Ti$_{2}$TaNbRu$_{4}$ (P4/mmm), -2% uniaxial strain along [110] / DFT (PBE) / calculated band gap 0.00 eV
ordered Hf$_{0.25}$Zr$_{0.75}$O$_{2}$ (P-4m2) / PBE0@PBE / calculated band gap 6.88 eV
Lu2Zr2O7 (Fd-3m), on the lattice of Sc2Zr2O7 / DFT (PBEsol) (remark: doubtful) / calculated band gap 1.99 eV
B2 rhodium aluminide (Pm-3m), at 7.5 GPa / r2SCAN meta-GGA / calculated band gap 0.00 eV
Ba$_{2}$ZrSnO$_{6}$ (Fm-3m), +1% biaxial strain in the (001) plane / RPBE / calculated band gap 3.44 eV; vs experiment: unstrained BaZr0.5Sn0.5O3 (alloy, Pm-3m): band gap = 4.2 eV (UV-vis diffuse reflectance at room temperature)
InY$_{2}$AlN$_{4}$ (P3m1), P3m1 order with 20% unlike pairs / DFT (PBEsol) / calculated band gap 1.28 eV
GaAl$_{2}$As$_{3}$ (I-4m2) / HSE06@PBE / calculated band gap 2.01 eV
W2Mo2S3Se5 (P3m1), -2% biaxial strain in the (0001) plane / HSE06@PBE / calculated band gap 1.09 eV
double perovskite Cs$_{2}$CuBiCl$_{6}$ / HSE06 hybrid DFT / calculated band gap 2.12 eV
ordered Sn$_{0.5}$Ge$_{0.5}$ (I-4m2), +0.8% biaxial strain in the (001) plane / r2SCAN meta-GGA / calculated band gap 0.00 eV
Sc$_{2}$InN$_{3}$ (P-3m1), -2.4% biaxial strain in the (0001) plane / HSE03 / calculated band gap 1.74 eV
Ba$_{6}$GeSnO$_{2}$ (P4/mmm) / DFT-LDA / calculated band gap 0.00 eV
ordered WS$_{1.25}$Se$_{0.75}$ (Pm), Pm order with 18% unlike pairs / GFN1-xTB (tight binding) / calculated band gap 1.45 eV
InGaAlP$_{3}$ (Cm) / GW (G₀W₀@PBE) / calculated band gap 2.19 eV
InGaAsP (Pm) / AM05 (remark: doubtful: the gap is so narrow that the bands may be crossed or inverted) / calculated band gap 0.08 eV
ordered GaTe$_{0.25}$Se$_{0.75}$ (P-3m1), +2.25% shear strain between [11-20] and [0001] / HSE06@PBE / calculated band gap 1.32 eV
K$_{2}$PtSeS (Pmmm) / DFT-LDA / calculated band gap 0.88 eV
zinc-blende gallium(III) arsenide (F-43m) / GW (G₀W₀@LDA) / calculated band gap 0.94 eV; vs experiment: band gap = 1.35 eV (ZnS type, 298 K)
perovskite potassium tantalum oxide, -3.6% biaxial strain in the (001) plane, other dimensions held / SCAN / calculated band gap 2.73 eV; vs experiment: unstrained KTaO3 (Pm-3m): band gap = 3.5 eV (powder, diffuse reflectance)
ordered Sn$_{0.5}$Ge$_{0.5}$Se, ultrathin sheet, +4% biaxial strain in its plane / DFT (PBE) / calculated band gap 1.25 eV
HfZrSe$_{3}$Te (P3m1) / r2SCAN+rVV10 / calculated band gap 0.00 eV
NaLiSe (F-43m), -1.5% biaxial strain in the (001) plane / GW (G₀W₀@PBE) / calculated band gap 4.14 eV
Mg$_{6}$SSe$_{5}$ (R3) / PBE0 / calculated band gap 4.44 eV
InGa$_{2}$N$_{3}$ (Cm) / DFT (PBE) / calculated band gap 0.66 eV